{"compound": "Gd2MoO6", "space_group": "C2/c", "system": "(42-1) surface", "method": "r²SCAN+rVV10", "surface energy per unit area [J/m²]": 1.02}
{"compound": "Ag2Ga2Te3S", "space_group": "C2, No. 5", "method": "a fit to the RPA's screening (on r²SCAN's bands)", "screening parameter μ [Å⁻¹]": 1.19}
{"compound": "ferroelectric perovskite CdTiO3", "space_group": "Pna2_1, No. 33", "method": "HSE06 hybrid DFT", "theoretical direct band gap [eV]": 3.94, "measured": "CdTiO3 (Pnma): band gap = 2.8 eV (powder, diffuse reflectance)"}
{"compound": "LaZn2", "space_group": "Imma, No. 74", "system": "(011) face", "method": "RPBE", "OH adsorption energy (RPBE) [eV]": -1.44, "RPBE-calculated chlorine adsorption energy ΔE_Cl* [eV]": -2.33, "RPBE ΔΔE_ads (Cl − OH) [eV]": -0.885}